Calculated properties

- MgBaF4 [R-3m]: GGA-PBEsol calculated smallest direct gap 5.768 eV [lab value: MgBaF4 (Cmc21): optical gap 9.5 eV (absorption onset from transmission and excitation spectra)]
- Sc2SiO5 [Cmc21]: GGA-PBE calculated smallest direct gap 3.884 eV